- Cs2NiBr5 (space group I4mm), (100) facet, d_slab = 15.0 Å: HISS electron affinity (EA) 6.07 eV
- Sc4PtNi2Au (space group R-3m): DFT-PBEsol bulk modulus B 127 GPa
- Hf2ZrPd9 (space group P4/mmm), neutral Pd vacancy (site 4 of 4), 24-atom cell: DFT-PBEsol (remark: doubtful: the average over energy may be far from the value at the Fermi level itself, and can even change the other way) D(E) averaged from about 0.4 eV below to about 0.4 eV above EF 0.439 states/eV per atom
- Sc2Pd4ZnIn (space group R-3m), (10-10) facet, d_slab = 6.5 Å: DFT-PBEsol work function φ 3.81 eV
- Sr2Pd2Ag (space group P4/mbm), (100) facet, d_slab = 7.4 Å: TM (remark: doubtful: it includes the strain energy of another functional's geometry) surface energy per unit area 0.90 J m⁻²
- Fe3Sn (space group Pm-3m): PBEsol+SOC D(E) averaged from about 0.2 eV below to about 0.2 eV above EF 0.941 states/eV per atom, highest spin magnetic moment among all atomic sites 2.229 μ_B, maximum absolute site-resolved orbital moment m_orb 0.074 μ_B; vs lab value: Fe3Sn (P63/mmc): ordered moment = 2.27 μB (single crystal, for Fe, 2 K, SQUID saturation magnetisation per Fe)
- fergusonite YTaO4 (space group C2/c), (110) facet, d_slab = 14.2 Å: HSEsol ionisation energy 6.31 eV
- WAl12 (space group Im-3), Pb substituting for Al, 1 in 24: TM (remark: doubtful: it includes the strain energy of another functional's geometry) energy of substitution 1.30 eV
- CdInGaSe2Te2 (space group C2): DFT-PBEsol volume per atom 30.1 Å³ per atom
- CoPtNi2 (space group I-4m2), (100) facet, d_slab = 5.4 Å: EAM (force field) surface energy per unit area 2.34 J m⁻²
- Ba2SrSn2Sb4 (space group C2/m), Ge_{Sb} center (7-fold site), on 1 of 16 sublattice sites: PET-OMat-S (machine-learned potential) energy of substitution 0.29 eV
- Ca2Pd2In3, (110) film, about 8 Å thick (on the ordered crystal's own axes), with Li for the outermost Ca: DFT-PBEsol D(E) averaged from about 0.2 eV below to about 0.2 eV above EF 0.519 states/eV per atom